In experiments on unstrained Ni3Sn (P63/mmc), the band gap is 0 eV (metallic, no gap). According to HSE06, Cu3Au-type Ni₃Sn (+0.5% biaxial strain in the (001) plane) has a theoretical bandgap energy of 0.0 eV. According to HSE06+D3(BJ), BiSF in P3m1, #156 (remark: doubtful: it includes the strain energy of another functional's geometry) has a total energy with respect to the Pnma structure of 86.01 meV atom⁻¹. At the PBEsol+DMFT level, Co₂Ti₃Al₃ in P4/mmm, #123 shows a largest paramagnetic-state d-shell local moment at long times of 0.316 μ_B, a max. instantaneous d moment of 1.672 μ_B and a quasiparticle mass enhancement factor m*/mb of 1.363. At the r2SCAN level, PbSiC₂ in Pmm2, #25 (remark: doubtful) shows an average Fermi velocity of 7.162 10⁵ m/s. According to MS0, Sr₂Ga₂Bi in Cmmm, #65 (+3% biaxial strain in the (001) plane, other dimensions held) has a DOS within ~0.2 eV of EF of 0.555 states/eV per atom. At the HSE06 level, V₂NbCu₃ in P4/mmm, #123 shows a DOS within ~0.2 eV of EF of 0.709 states/eV per atom, a polycrystalline shear modulus in the Voigt-Reuss-Hill approximation of 56.67 GPa, a Young's modulus (Voigt–Reuss–Hill average) of 152.9 GPa, an elastic stiffness coefficient c11 of 284.6 GPa, an elastic stiffness coefficient c12 of 98.38 GPa and an elastic stiffness coefficient c13 of 129.3 GPa. At the SevenNet-l3i5 (machine-learned potential) level, Nb₄VCu₅ in P4/mmm, #123 shows a volume per atom of 15 Å³/atom. At the rev-vdW-DF2 level, Li2Bi2O2SSe in P4mm shows a compression modulus of 68 GPa. At the HSE06 level, CuAgAl₂Te₄ in P1, #1 shows a volume per atom of 29 Å³/atom. At the r2SCAN+rVV10 level, ZrW₂Se₄Te₂ in P3m1, #156 shows a ΔHf of -0.6 eV per atom. At the SCAN level, Mg₇Sn in P6̄m2, #187 shows a volume per atom of 23 Å³/atom. At the EAM (force field) level, gamma′-AlCo₃ (-1.5% biaxial strain in the (001) plane) shows a volume per atom of 10 Å³/atom.